Simulation summary

tetragonal Ni5SnS2 [I4/mmm] | LDA (remark: doubtful: it includes the strain energy of another functional's geometry) | formation energy from the elements -0.3 eV per atom
trigonal ZnBAsO5 [P3121] | HSE06 | theoretical bandgap energy 3.8 eV
tetragonal ordered In0.75Al0.25Sb [P4/mmm] | r2SCAN | formation energy from the elements 0.0 eV per atom
CaYLi2Sn2 [P-3m1] | OFR2 (remark: doubtful: it includes the strain energy of another functional's geometry) | formation energy from the elements -0.7 eV per atom
tetragonal TaRuCoGa [P-42m] | PBEsol | ρ_calc 12.51 g cm⁻³ | average distance from each atom to its closest neighbor 2.590 Å | unit cell dimension a 6.035 Å | c-axis length 5.986 Å
hexagonal Y2Co6Al3B [P-6m2] | r2SCAN (remark: doubtful) | net magnetic moment μ 0.3 Bohr magnetons per atom
cubic Sr2LuFeO6 [Fm-3m], biaxially strained by +2% in the (001) plane | PBEsol (remark: not the ground state) | maximum site-projected spin moment 2.345 μ_B | energy relative to the unstrained structure 9.366 meV/atom | direction-averaged in-plane stress σip (positive for tension) 6.112 GPa
TiCoGe [Pnma] | r2SCAN | V/N 14 Å³/atom
triclinic IBr3 [P-1] | HSE06+D3 | theoretical lowest direct bandgap 2.343 eV | orientationally averaged effective hole mass (harmonic average) 2.019 m_0
tetragonal Mn2AgSnSe4 [I-42m] | revTPSS (remark: doubtful: it includes the strain energy of another functional's geometry) | formation energy from the elements -0.3 eV per atom
tetragonal Sc5FeTe4 [I4/m], external pressure of 0.5 GPa | r2SCAN | net magnetic moment μ 0.1 Bohr magnetons per atom
triclinic ordered MoOI0.5Cl3.5 [P1], external pressure of 0.5 GPa | GLLB-SC (remark: doubtful) | orientationally averaged effective hole mass (harmonic average) 3.044 m_0
WReSeS3, sheet, +2% uniaxial strain along a shortest lattice vector | PET-OMAD-S (machine-learned potential) | energy relative to the unstrained structure 3.116 meV/atom | σ2D (uniaxial, tensile positive) 1.774 N/m
SmAlH6 [R-3m] | r2SCAN | maximum site-projected spin moment 4.975 μ_B
InB3N3P [Amm2], at 2 GPa | PBEsol | density of states N(E) averaged over approximately EF ± 0.2 eV 0.315 states/eV per atom
Ca4ZnO5 [I4], +1.5% biaxial strain in the (001) plane | N12-SX | theoretical lowest direct bandgap 4.809 eV
tetragonal Au8In [I4/mmm], -0.75% [110] uniaxial strain | r2SCAN | mean lateral strain ε_lat 0.369 %
monoclinic NbMoCr3C2 [Cm], +1% [001] uniaxial strain | HSE06 | theoretical bandgap energy 0.0 eV
Fe4PtPd [F-43m], spins tetrahedral | WC | net magnetic moment μ 0.0 Bohr magnetons per atom
tetragonal CrAl8 [I4/mmm] | PBEsol | unit cell dimension a 8.440 Å | c-axis length 3.904 Å | ρ_calc 3.199 g cm⁻³ | average distance from each atom to its closest neighbor 2.721 Å
L10 VRh, -1% [100] uniaxial strain | r2SCAN | c-axis length 3.644 Å | ρ_calc 9.577 g cm⁻³ | average distance from each atom to its closest neighbor 2.642 Å | minimum first-shell distance around V 2.642 Å | maximum distance from V to its first-shell neighbors 2.719 Å | mean lateral strain ε_lat 0.279 % [observed: unstrained VRh (P4/mmm): a = 2.749, c = 3.595 Å (diffraction)]
hexagonal Sc2Co3Al [P63/mmc], same cell size and shape as Sc2Co3In | PBEsol | theoretical bandgap energy 0.0 eV
Ba2Cu2PAs [P-6m2] | PBEsol | density of states N(E) averaged over approximately EF ± 0.2 eV 0.161 states/eV per atom
Gd2S3-type Y2O3 [Pnma], +1.6% biaxial strain in the (001) plane | r2SCAN (remark: doubtful) | orientationally averaged effective hole mass (harmonic average) 1.324 m_0
Zr2OF5 [I4/mmm] | r2SCAN | V/N 18 Å³/atom
tetragonal ordered PbSe0.5S0.5 [P4/mmm], biaxially strained by -0.75% in the (001) plane | TPSS | theoretical bandgap energy 0.3 eV [observed: unstrained PbSe0.5S0.5 (alloy, Fm-3m): band gap = 0.33 eV (300 K)]
orthorhombic Li6TaBiO8 [Fmm2], uniaxial [010] strain of -3%, laterally clamped | GW (G₀W₀@PBEsol) | theoretical lowest direct bandgap 4.378 eV
tetragonal Hf2MoCo6Al3 [P4/mmm] | mBEEF (remark: doubtful: it includes the strain energy of another functional's geometry) | formation energy from the elements -0.5 eV per atom
monoclinic VSSe [Cm] | r2SCAN+D3(BJ) | net magnetic moment μ 0.3 Bohr magnetons per atom
tetragonal Ni3Ag2Cu2 [I4mm] | PBEsol+DMFT | long-time d-shell moment in the paramagnet (maximum over sites) 0.342 μ_B | maximum instantaneous local moment of a d shell 1.011 μ_B | quasiparticle mass renormalization 2.209
Sr3TiFe2O9 [P4/mmm], +1.6% uniaxial strain along [110], other dimensions held | PBEsol | theoretical bandgap energy 0.0 eV
AgNCO [Cmcm] | rVV10 | theoretical bandgap energy 1.9 eV [observed: optical gap = 4.0 eV (optical)]